First-principles data

SnN (P-62m); DFT-HSE06; volume 14 Å³/atom
AlHfSc2C (P4/mmm); MS1; density of states within about 0.2 eV of the Fermi level 0.374 states/eV per atom
L12 Mn3Ge (Pm-3m), -2.4% uniaxial strain parallel to [001]; WC; density of states within about 0.2 eV of the Fermi level 1.221 states/eV per atom; mean Fermi velocity 1.384 10⁵ m/s; spin polarisation near the Fermi level -39.52 %; largest spin moment on one atom 2.297 μB; vs expt.: unstrained Mn3Ge (Pm-3m): ordered moment = 0.87 μB (powder, for Mn, saturation magnetisation per Mn)
GaIn4As4Sb (R3m); optB88-vdW (remark: doubtful: it includes the strain energy of another functional's geometry); energy of formation -0.2 eV/atom
strontium disulfide (SrS2) (I4/mcm); PBEsol+D3(BJ); volume 22 Å³/atom
CuPdCa2P2 (P-6m2); rVV10; volume 20 Å³/atom
SnIrTe (P21/c), biaxial ε_∥ = -4.5%, (001) plane; PET-OMat-S (machine-learned potential) (remark: without LO-TO splitting); top optical phonon 242 cm-1
Cu7Ag (Fm-3m); HLE17; calculated band gap 0.0 eV